With r²SCAN with spin–orbit coupling, we obtain for electrons in LiNO3·3H2O in Cmcm a S (600 K, doping 1e+18 cm⁻³) of -726 uV/K, a S (600 K, doping 1e+19 cm⁻³) of -528 uV/K, a S (600 K, doping 1e+20 cm⁻³) of -330 uV/K and a S (600 K, doping 1e+21 cm⁻³) of -141 uV/K.

With r2SCAN meta-GGA, we obtain for Bi2CrO6 in Aea2 a Frohlich coupling strength for holes of 5.12, an E_b (hole polaron) of 239 meV and a mean LO phonon frequency ω_LO of 43 meV.

Calculations on holes in MgZn7O8 in Cm with HSE06 with spin–orbit coupling yield a S (900 K, doping 1e+18 cm⁻³) of 808 uV/K, a S (900 K, doping 1e+19 cm⁻³) of 610 uV/K, a S (900 K, doping 1e+20 cm⁻³) of 412 uV/K and a S (900 K, doping 1e+21 cm⁻³) of 221 uV/K.

With r2SCAN meta-GGA, we obtain for La2AgS4 in P21/c (at T = 300 K) a phonon frequency below which 50% of the heat is carried for a grain size of 100 nm of 50 cm⁻¹ and a phonon frequency below which 90% of the heat is carried for a grain size of 100 nm of 147 cm⁻¹.

With r²SCAN and r²SCAN+rVV10, we obtain for BaSn3S4 in Pm a largest electro-optic tensor element r_ij of 11.6 pm/V, a max. electro-optic FOM (n³r) of 300 pm/V and a maximum n³r/ε with ε along the applied field of 11.2 pm/V.

With r²SCAN+U, we obtain for MgFeSiO4 in Pnma a volume per atom of 10.7 Å^3/atom.

With r2SCAN meta-GGA, we obtain for PN2H in P212121 (remark: signs depend on the cell's orientation) a NLO coefficient d14 of -3.65 pm/V.

With r2SCAN meta-GGA, we obtain for SrNbVO6 in P3 a longitudinal e_max of 0.57 C/m², a largest longitudinal piezoelectric charge coefficient of 8.0 pC/N, a maximum shear piezoelectric response d_shear of 15.2 pC/N, a hydrostatic piezoelectric strain coefficient (magnitude) of 2.9 pC/N, a largest longitudinal piezoelectric voltage constant of 41.1 mV m/N and a max. thickness-mode k² of 1.3 %.

Calculations on Ta10Ga6N in P-31m with r2SCAN meta-GGA yield a phonon free energy F_ph(50 K) of 34 meV/atom, a phonon free energy F_ph(100 K) of 30 meV/atom, a phonon free energy F_ph(200 K) of 12 meV/atom, a phonon free energy F_ph(298 K) of -17 meV/atom, a phonon free energy F_ph(600 K) of -147 meV/atom and a phonon free energy F_ph(1000 K) of -378 meV/atom.

Calculations on BaSr(CO3)2 in C2/c with r2SCAN meta-GGA yield a phonon free energy F_ph(50 K) of 95 meV/atom, a phonon free energy F_ph(100 K) of 93 meV/atom, a phonon free energy F_ph(200 K) of 81 meV/atom, a phonon free energy F_ph(298 K) of 62 meV/atom, a phonon free energy F_ph(600 K) of -28 meV/atom and a phonon free energy F_ph(1000 K) of -196 meV/atom.

Calculations on CdBeO2 in Pna21 (at T = 600 K) with r2SCAN meta-GGA yield a lattice thermal conductivity κ_L in the a direction of 3.3 W/m-K, a κ_L along b of 4.2 W/m-K and a κ_L,c of 4.1 W/m-K.

Calculations on CaTi2O2(PO4)2 in Fdd2 with r2SCAN meta-GGA yield a low-frequency dielectric constant of 22.4.

Calculations on K2SnO2 in P212121 with r2SCAN meta-GGA (remark: signs depend on the cell's orientation) yield a d14 coefficient of 5.0 pC/N, a d25 coefficient of 7.9 pC/N and a d36 coefficient of 2.9 pC/N.

With r2SCAN meta-GGA, we obtain for famatinite Cu3SbS4 in I-42m an enthalpy of formation of -0.31 eV/atom. In experiments on it, the formation enthalpy is -248 kJ/mol (powder, 298 K, EMF).

Calculations on LiBF4·H2O in Pnna with r2SCAN meta-GGA (remark: has imaginary modes; without LO-TO splitting) yield a highest phonon wavenumber at q = 0 (without LO–TO splitting) of 3765 cm⁻¹.

With r²SCAN and r²SCAN+rVV10, we obtain for Bi2S3 in R-3c a highest infrared-active longitudinal optical mode frequency of 275 cm⁻¹.

Calculations on holes in CaPd3Ti4O12 in Im-3 with r²SCAN with spin–orbit coupling (remark: The undoped crystal's own electrons and holes change the coefficient by 10 μV/K or more up to 10¹⁹ per cm³ at 600 K and up to 10²⁰ at 900 K, and the second set's often at heavier doping and lower temperature too. Those values, of which some even have their sign reversed, hang on the gap, and on giving electrons and holes the same relaxation time. r2SCAN usually makes a gap too narrow. HSE06 gives these bands a gap of 2.12 eV; The holes are so heavy that they may hop rather than move in bands, which the calculation assumes) yield a peak τ-scaled power factor σS²/τ at 300 K of 13 ×10¹⁰ W/(m K² s), a peak τ-scaled power factor σS²/τ at 600 K of 19 ×10¹⁰ W/(m K² s) and a peak τ-scaled power factor σS²/τ at 900 K of 17 ×10¹⁰ W/(m K² s).

Calculations on Li5TaO5 in C2/c (at T = 300 K) with r2SCAN meta-GGA yield a third-order force as a percentage of the second-order force for classical thermal displacements of 18, a Γ_4ph as a percentage of Γ_total for heat-carrying phonons of 9 and an off-diagonal contribution to lattice thermal conductivity in percent of 20.

Calculations on Sr4FePtO8 in Cmmm with r²SCAN+U yield a phonon free energy F_ph(50 K) of 50 meV/atom, a phonon free energy F_ph(100 K) of 48 meV/atom, a phonon free energy F_ph(200 K) of 35 meV/atom, a phonon free energy F_ph(298 K) of 13 meV/atom, a phonon free energy F_ph(600 K) of -92 meV/atom and a phonon free energy F_ph(1000 K) of -289 meV/atom.

With HSE06 with spin–orbit coupling, we obtain for holes in LaMg2NbN4 in Pmn21 a S (900 K, doping 1e+18 cm⁻³) of 791 uV/K, a S (900 K, doping 1e+19 cm⁻³) of 593 uV/K, a S (900 K, doping 1e+20 cm⁻³) of 395 uV/K and a S (900 K, doping 1e+21 cm⁻³) of 205 uV/K.

Calculations on free carriers (electrons) in InGaN2 in Pmc21 with r²SCAN with spin–orbit coupling yield a peak τ-scaled power factor σS²/τ at 300 K of 1.2 ×10¹⁰ W/(m K² s), a peak τ-scaled power factor σS²/τ at 600 K of 3.4 ×10¹⁰ W/(m K² s) and a peak τ-scaled power factor σS²/τ at 900 K of 6.2 ×10¹⁰ W/(m K² s).

With r²SCAN+rVV10, we obtain for Pd3V2S8 in P-3m1 (at T = 300 K) a phonon frequency below which 50% of the heat is carried for a grain size of 100 nm of 37 cm⁻¹ and a phonon frequency below which 90% of the heat is carried for a grain size of 100 nm of 157 cm⁻¹.

Calculations on free carriers (electrons) in K2PdCl4 in P4/mmm with r²SCAN with spin–orbit coupling yield a S (600 K, doping 1e+18 cm⁻³) of -655 uV/K, a S (600 K, doping 1e+19 cm⁻³) of -458 uV/K, a S (600 K, doping 1e+20 cm⁻³) of -264 uV/K and a S (600 K, doping 1e+21 cm⁻³) of -94 uV/K.

With r²SCAN+U, we obtain for Ba2Ni7F18 in P-1 a specific heat capacity at constant volume c_V (T = 298 K) of 0.559 J/(g K).

Calculations on holes in Bi3InS6 in R3m with HSE06 with spin–orbit coupling yield a S (300 K, doping 1e+18 cm⁻³) of 458 uV/K, a S (300 K, doping 1e+19 cm⁻³) of 263 uV/K, a S (300 K, doping 1e+20 cm⁻³) of 92 uV/K and a S (300 K, doping 1e+21 cm⁻³) of 64 uV/K.

With r2SCAN meta-GGA, we obtain for ZnBeGe2N4 in I-4 a longitudinal e_max of 0.18 C/m², a largest longitudinal piezoelectric charge coefficient of 0.6 pC/N, a maximum shear piezoelectric response d_shear of 1.4 pC/N, a hydrostatic piezoelectric strain coefficient (magnitude) of 0.0 pC/N, a largest longitudinal piezoelectric voltage constant of 6.9 mV m/N and a max. thickness-mode k² of 0.1 %.

Calculations on BiGeF7 in P21 with r2SCAN meta-GGA (remark: signs depend on the cell's orientation) yield a NLO coefficient d16 of 0.35 pm/V, a NLO coefficient d22 of -0.32 pm/V, a NLO coefficient d14 of 0.10 pm/V and a NLO coefficient d23 of 0.08 pm/V.

Calculations on K4UO2(PO4)2 in P42/nmc with r2SCAN meta-GGA yield a √⟨u²⟩ per Cartesian component for K at 0 K of 0.065 angstrom, a √⟨u²⟩ per Cartesian component for U at 0 K of 0.028 angstrom, a √⟨u²⟩ per Cartesian component for P at 0 K of 0.046 angstrom and a √⟨u²⟩ per Cartesian component for O at 0 K of 0.070 angstrom.

With HSE06 with spin–orbit coupling, we obtain for Sb4Se3S3 in Pmc21 a Seebeck coefficient at zero doping and T = 900 K of -483 uV/K.

With r2SCAN meta-GGA, we obtain for BiTa3(PO4)6 in R3 a main Raman peak position of 1259 cm⁻¹, an area fraction of the most intense Raman line in per cent of 19, a Raman efficiency (strongest line) of 110 ×10⁻⁹ per cm per sr, a Raman efficiency (total) of 590 ×10⁻⁹ per cm per sr and a mean ε_∞ of 3.15.

With r2SCAN meta-GGA, we obtain for Zn2In2O5 in R3m (remark: signs depend on the cell's orientation) a NLO coefficient d22 of 1.55 pm/V, a NLO coefficient d33 of -1.42 pm/V and a NLO coefficient d31 of -0.11 pm/V.

With r²SCAN with spin–orbit coupling, we obtain for electrons in Sr2Sb2O2Se3 in C2/m (remark: The undoped crystal's own electrons and holes change the coefficient by 10 μV/K or more up to 10¹⁸ per cm³ at 900 K, and the second set's often at heavier doping and lower temperature too. Those values hang on the gap, and on giving electrons and holes the same relaxation time. r2SCAN usually makes a gap too narrow. HSE06 gives these bands a gap of 1.12 eV) a S (300 K, doping 1e+18 cm⁻³) of -475 uV/K, a S (300 K, doping 1e+19 cm⁻³) of -284 uV/K, a S (300 K, doping 1e+20 cm⁻³) of -130 uV/K and a S (300 K, doping 1e+21 cm⁻³) of -39 uV/K.